rock-salt NaCl (space group Fm-3m, no. 225), under an applied pressure of 4 GPa | PBEsol (remark: without LO-TO splitting) | top zone-centre optical mode 220 cm-1 [experiment: NaCl (Fm-3m): highest zone-centre phonon 164 cm⁻¹ (film, far-infrared transmission)]
wurtzite SiC, under an applied pressure of 3 GPa | PBE (remark: without LO-TO splitting) | top zone-centre optical mode 829 cm-1 [experiment: SiC (3-layer polytype, F-43m) at ambient pressure: highest zone-centre phonon 795 cm⁻¹ (Raman)]
Nowotny–Juza LiMgAs | PBEsol (remark: without LO-TO splitting) | top zone-centre optical mode 326 cm-1
TaMo3N4 (space group P-6m2, no. 187) | MACE-MPA-0 (machine-learned potential) (remark: without LO-TO splitting) | top zone-centre optical mode 595 cm-1
rock-salt TiC | PBE (remark: without LO-TO splitting) | top zone-centre optical mode 515 cm-1
ZrPtSi (space group F-43m) | PBEsol (remark: without LO-TO splitting) | top zone-centre optical mode 266 cm-1
LiNiBC (space group P4/nmm, no. 129) | PBEsol (remark: without LO-TO splitting) | top zone-centre optical mode 1236 cm-1
rhombohedral Sb (space group R-3m, no. 166) | PET-OMAD-S (machine-learned potential) (remark: without LO-TO splitting) | top zone-centre optical mode 135 cm-1 [experiment: highest zone-centre phonon 150 cm⁻¹ (at room temperature, by Raman spectroscopy, on crystalline antimony of 99.999% purity)]
ordered Mg0.5Cd0.5Se (space group R3m, no. 160) | PBEsol (remark: without LO-TO splitting) | top zone-centre optical mode 278 cm-1
CaBe2P2 (space group P-3m1) | PBEsol (remark: without LO-TO splitting) | top zone-centre optical mode 522 cm-1
VMn (space group Pm-3m) | PBEsol (remark: without LO-TO splitting) | top zone-centre optical mode 258 cm-1
TiMo2 (space group P-3m1, no. 164) | LDA (remark: without LO-TO splitting) | top zone-centre optical mode 259 cm-1
NbRu2 (space group I4/mmm) | PBEsol (remark: without LO-TO splitting) | top zone-centre optical mode 234 cm-1
rock-salt YS (space group Fm-3m) | PBE (remark: without LO-TO splitting) | top zone-centre optical mode 282 cm-1
ordered Cd0.5Hg0.5S (space group P-4m2, no. 115) | PBEsol (remark: without LO-TO splitting) | top zone-centre optical mode 279 cm-1
Al3NP2 (space group P3m1) | PET-OMAD-S (machine-learned potential) (remark: without LO-TO splitting) | top zone-centre optical mode 660 cm-1